Simulation summary

Compound & Space group & Method & Result & experimental value \\
\hline
monoclinic LiVF$_4$ & P2/c & r²SCAN+U shifted to the HSE06 gap & refractive index at long wavelengths 1.53; electronic permittivity 2.34; refractive index at 589 nm 1.54; birefringence at long wavelengths 0.091; birefringence at 589 nm 0.098; Abbe number 55 & - \\
orthorhombic BaDy$_2$CoO$_5$ & Immm & r²SCAN+U shifted to the HSE06 gap & refractive index at long wavelengths 2.03; electronic permittivity 4.13; refractive index at 589 nm 2.08; birefringence at long wavelengths 0.022; birefringence at 589 nm 0.027; Abbe number 34 & - \\
orthorhombic V$_3$O$_5$F & Amm2 & r²SCAN+U shifted to the HSE06 gap & refractive index at long wavelengths 2.65; electronic permittivity 7.00; refractive index at 589 nm 3.52; birefringence at long wavelengths 0.524; birefringence at 589 nm 1.292; onset of direct absorption at 1 per μm 1.77 eV & - \\
SrInAs & P3m1 & r²SCAN+rVV10 shifted to the HSE06 gap & refractive index at long wavelengths 3.56; electronic permittivity 12.7; refractive index at 589 nm 4.50; birefringence at long wavelengths 0.038; birefringence at 589 nm 0.433; onset of direct absorption at 1 per μm 0.74 eV & - \\
triclinic HgAuF$_5$ & P-1 & r²SCAN+rVV10 shifted to the HSE06 gap & refractive index at long wavelengths 1.84; electronic permittivity 3.40; refractive index at 589 nm 1.88; birefringence at long wavelengths 0.303; birefringence at 589 nm 0.332; Abbe number 29 & - \\
Ta2VS6 & Cm & r²SCAN+rVV10 shifted to the HSE06 gap & refractive index at long wavelengths 3.53; electronic permittivity 12.5; refractive index at 589 nm 3.03; birefringence at long wavelengths 0.753; birefringence at 589 nm 0.635; onset of direct absorption at 1 per μm 1.08 eV & - \\
orthorhombic FeInGaO$_4$ & Imma & r²SCAN+U shifted to the HSE06 gap & refractive index at long wavelengths 2.01; electronic permittivity 4.05; refractive index at 589 nm 2.07; birefringence at long wavelengths 0.020; birefringence at 589 nm 0.020; onset of direct absorption at 1 per μm 3.06 eV & - \\
monoclinic K$_6$Cl$_5$F & C2/m & r²SCAN+rVV10 shifted to the HSE06 gap & refractive index at long wavelengths 1.53; electronic permittivity 2.34; refractive index at 589 nm 1.55; birefringence at long wavelengths 0.001; birefringence at 589 nm 0.001; Abbe number 53 & - \\
triclinic C$_{28}$H$_{34}$N$_4$O$_2$ & P-1 & r²SCAN+rVV10 shifted to the HSE06 gap & refractive index at long wavelengths 1.84; electronic permittivity 3.38; refractive index at 589 nm 1.97; birefringence at long wavelengths 0.463; birefringence at 589 nm 0.717; onset of direct absorption at 1 per μm 2.67 eV & - \\
orthorhombic Mn$_2$CrNpO$_8$ & Cmm2 & r²SCAN+U shifted to the HSE06 gap & refractive index at long wavelengths 2.64; electronic permittivity 6.97; refractive index at 589 nm 2.69; birefringence at long wavelengths 0.261; birefringence at 589 nm 0.437; onset of direct absorption at 1 per μm 2.00 eV & - \\
LaScO3 & I4/mcm & r²SCAN shifted to the HSE06 gap & refractive index at long wavelengths 2.10; electronic permittivity 4.42; refractive index at 589 nm 2.15; birefringence at long wavelengths 0.111; birefringence at 589 nm 0.119; Abbe number 35 & LaScO3 (Pnma): refractive index 2.11 (film, ellipsometry at 400 nm) \\
monoclinic AuGeP & C2 & r²SCAN shifted to the HSE06 gap & refractive index at long wavelengths 4.33; electronic permittivity 18.7; refractive index at 589 nm 5.11; birefringence at long wavelengths 1.048; birefringence at 589 nm 1.084; onset of direct absorption at 1 per μm 1.15 eV & - \\
orthorhombic LaOS & Cmce & r²SCAN shifted to the HSE06 gap & refractive index at long wavelengths 2.27; electronic permittivity 5.15; refractive index at 589 nm 2.35; birefringence at long wavelengths 0.200; birefringence at 589 nm 0.237; onset of direct absorption at 1 per μm 3.20 eV & - \\
monoclinic Na$_3$Fe$_2$SnO$_6$ & C2 & r²SCAN+U shifted to the HSE06 gap & refractive index at long wavelengths 1.95; electronic permittivity 3.82; refractive index at 589 nm 1.76; birefringence at long wavelengths 0.183; birefringence at 589 nm 0.575; onset of direct absorption at 1 per μm 1.90 eV & - \\
rhombohedral BaNi$_4$O$_8$ & R-3m & r²SCAN+U shifted to the HSE06 gap & refractive index at long wavelengths 2.40; electronic permittivity 5.78; refractive index at 589 nm 2.73; birefringence at long wavelengths 0.429; birefringence at 589 nm 0.661; onset of direct absorption at 1 per μm 1.92 eV & - \\
tetragonal CsLiZnPo$_2$ & I-4m2 & r²SCAN+rVV10 shifted to the HSE06 gap & refractive index at long wavelengths 2.62; electronic permittivity 6.88; refractive index at 589 nm 2.98; birefringence at long wavelengths 0.043; birefringence at 589 nm 0.100; onset of direct absorption at 1 per μm 1.61 eV & - \\
cubic cesium lead fluoride & - & r²SCAN shifted to the HSE06 gap + spin-orbit coupling & refractive index at long wavelengths 1.73; electronic permittivity 3.00; refractive index at 589 nm 1.79; onset of direct absorption at 1 per μm 2.76 eV; calculated onset above band gap 0.07 eV; onset of direct absorption at 10 per μm 4.35 eV & refractive index 1.599 (powder, at 589 nm, grain immersion) \\
rhombohedral LiCa$_2$InCl$_6$ & R3 & r²SCAN+rVV10 shifted to the HSE06 gap & refractive index at long wavelengths 1.80; electronic permittivity 3.23; refractive index at 589 nm 1.84; birefringence at long wavelengths 0.016; birefringence at 589 nm 0.013; Abbe number 25 & - \\
Mg2(SO3)(SO4) & P-1 & r²SCAN shifted to the HSE06 gap & refractive index at long wavelengths 1.60; electronic permittivity 2.55; refractive index at 589 nm 1.61; birefringence at long wavelengths 0.088; birefringence at 589 nm 0.092; Abbe number 65 & - \\
monoclinic Rb$_3$La$_2$NdTe$_6$ & C2/m & r²SCAN+rVV10 shifted to the HSE06 gap & refractive index at long wavelengths 2.43; electronic permittivity 5.91; refractive index at 589 nm 2.72; birefringence at long wavelengths 0.152; birefringence at 589 nm 0.264; onset of direct absorption at 1 per μm 2.71 eV & - \\
monoclinic PbZr(PO$_4$)$_2$ & C2/m & r²SCAN shifted to the HSE06 gap & refractive index at long wavelengths 1.79; electronic permittivity 3.21; refractive index at 589 nm 1.82; birefringence at long wavelengths 0.066; birefringence at 589 nm 0.071; Abbe number 42 & - \\
KBiCuCl6 & C2 & r²SCAN+rVV10 shifted to the HSE06 gap & refractive index at long wavelengths 1.84; electronic permittivity 3.40; refractive index at 589 nm 1.90; birefringence at long wavelengths 0.104; birefringence at 589 nm 0.125; onset of direct absorption at 1 per μm 2.60 eV & - \\
monoclinic Li$_3$InH$_6$ & P2$_1$/c & r²SCAN shifted to the HSE06 gap & refractive index at long wavelengths 2.02; electronic permittivity 4.07; refractive index at 589 nm 2.09; birefringence at long wavelengths 0.058; birefringence at 589 nm 0.068; Abbe number 19 & - \\
monoclinic CaP$_2$S$_6$ & C2/c & r²SCAN shifted to the HSE06 gap & refractive index at long wavelengths 2.32; electronic permittivity 5.38; refractive index at 589 nm 2.45; birefringence at long wavelengths 0.094; birefringence at 589 nm 0.129; Abbe number 13 & - \\